Calculated properties

[RPBE] zircon-type lutetium orthovanadate (space group I4_1/amd, no. 141): theoretical least direct gap = 2.91 eV; vs experimental value: band gap = 3.79 eV (normal-incidence reflectance maximum)
[mTASK] orthorhombic Ga2Sn2S5 (space group Pna2_1, no. 33), using the r²SCAN-relaxed structure: theoretical least direct gap = 2.91 eV
[QSGW with the vertex] α-NaFeO2-type KBiSe2, r2SCAN+rVV10 optimized structure: theoretical least direct gap = 2.34 eV; vs experimental value: KBiSe2 (alloy, Fm-3m): band gap = 0.84 eV (diffuse reflectance)
[B3LYP] cubic SrF2 (space group Fm-3m), on the r2SCAN structure: theoretical least direct gap = 9.35 eV
[QSGW with the vertex] aluminum nitride (AlN), using the r²SCAN-relaxed structure: theoretical least direct gap = 6.58 eV; vs experimental value: band gap = 6.2 eV (wurtzite, 300 K, direct)
[QSGW] Zn2MoO4(SeO3) (space group P21), on the r2SCAN structure: theoretical least direct gap = 7.41 eV
[rVV10] FeSi-type osmium monosilicide (space group P2_13, no. 198): theoretical least direct gap = 0.54 eV; vs experimental value: band gap = 0.34 eV (cubic)
[HSE06+D3] wolframite-type magnesium molybdate: theoretical least direct gap = 4.12 eV; vs experimental value: MgMoO4 (C2/m): band gap = 4.97 eV (single crystal, optical absorption edge)
[PBE0] tetragonal rutile stannic oxide: theoretical least direct gap = 3.65 eV; vs experimental value: band gap = 3.5 eV (approximate)
[an optimally tuned hybrid with spin-orbit coupling] monoclinic Na2In2GeS6 (space group Cc, no. 9), r2SCAN+rVV10 optimized structure: theoretical least direct gap = 4.22 eV; vs experimental value: band gap = 3.17 eV (powder, 298 K, UV-vis diffuse reflectance)
[HSE] Ag5SbS4 (space group Cmc21), on the r2SCAN structure: theoretical least direct gap = 1.56 eV; vs experimental value: band gap = 1.62 eV (stephanite, powder, diffuse reflectance spectroscopy)
[vdW-DF2] marcasite-type iron diselenide: theoretical least direct gap = 0.71 eV
[r2SCANh] wakefieldite-(Nd) (neodymium vanadate), using the r²SCAN-relaxed structure (remark: 4f levels left out): theoretical least direct gap = 4.24 eV; vs experimental value: optical gap = 3.72 eV (zircon, single crystal, 298 K, direct, from Urbach-edge fit, optical absorption)
[BLYP] zincblende cuprous chloride: theoretical least direct gap = 0.48 eV; vs experimental value: band gap = 3.4 eV (direct)
[optB86b-vdW] trigonal CsTa3O6(SeO3)2 (space group P-3m1, no. 164): theoretical least direct gap = 2.62 eV
[CAM-B3LYP] α-iron tetraphosphide, using the r²SCAN-relaxed structure: theoretical least direct gap = 4.85 eV; vs experimental value: band gap = 0.32 eV (monoclinic, 300 K, thermal gap, twice the resistivity activation energy, resistivity vs temperature)
[HSE06, corrected for spin-orbit coupling] tetragonal bismuthyl chloride (space group P4/nmm, no. 129): theoretical least direct gap = 3.91 eV; vs experimental value: smallest direct gap = 3.5 eV (298 K, optical absorption)
[CAM-B3LYP] tetragonal RbPb2Br5 (space group I4/mcm, no. 140), r2SCAN+rVV10 optimized structure: theoretical least direct gap = 6.60 eV; vs experimental value: optical gap = 3.51 eV (tetragonal layered, powder, optical absorption spectroscopy)
[an optimally tuned hybrid with spin-orbit coupling] Pb2NbO2(SeO3)2Cl (space group P21), on the r2SCAN structure: theoretical least direct gap = 4.31 eV
[GGA-PBE] triclinic Cs2In2(Te4O10)(TeO3)2 (space group P-1, no. 2): theoretical least direct gap = 3.07 eV
[evGW0] hexagonal YAlO3 (space group P63/mmc), on the r2SCAN structure: theoretical least direct gap = 6.84 eV
[B3LYP] rock-salt PbSe (space group Fm-3m): theoretical least direct gap = 1.44 eV; vs experimental value: smallest direct gap = 0.29 eV (rocksalt, 300 K)
[revPBE] zircon terbium vanadate (remark: 4f levels left out): theoretical least direct gap = 2.92 eV
[G0W0 from PBE] rocksalt rubidium iodide, r2SCAN+rVV10 optimized structure: theoretical least direct gap = 6.20 eV; vs experimental value: band gap = 6.1 eV (rocksalt)
[B3LYP] T′-neodymium cuprate (space group I4/mmm, no. 139) (remark: 4f levels left out): theoretical least direct gap = 2.70 eV
[PBE0] alpha-PbAlO(BO3): theoretical least direct gap = 4.98 eV
[HSE] diamond (carbon): theoretical least direct gap = 7.03 eV; vs experimental value: smallest direct gap = 7.4 eV (diamond, 300 K)
[G0W0 from r2SCAN, plus r2SCAN's shift by spin-orbit coupling] orthorhombic Ba2BiInS5 (space group Cmc2_1, no. 36), r2SCAN+rVV10 optimized structure: theoretical least direct gap = 2.89 eV
[GGA-PBEsol] OsO4 (space group C2/c): theoretical least direct gap = 3.56 eV
[r2SCANh] cubic ZnSc2S4 (space group Fd-3m, no. 227), using the r²SCAN-relaxed structure: theoretical least direct gap = 1.55 eV; vs experimental value: optical gap = 2.1 eV (spinel, optical absorption)
[G0W0 from r2SCAN] marcasite-type ruthenium diantimonide, using the r²SCAN-relaxed structure: theoretical least direct gap = 0.91 eV; vs experimental value: smallest direct gap = 0.79 eV (orthorhombic marcasite-type, single crystal, along c, infrared reflectivity)
[B3LYP] wurtzite cadmium selenide (space group P6_3mc, no. 186), r2SCAN+rVV10 optimized structure: theoretical least direct gap = 1.77 eV; vs experimental value: band gap = 1.74 eV (α, 298 K)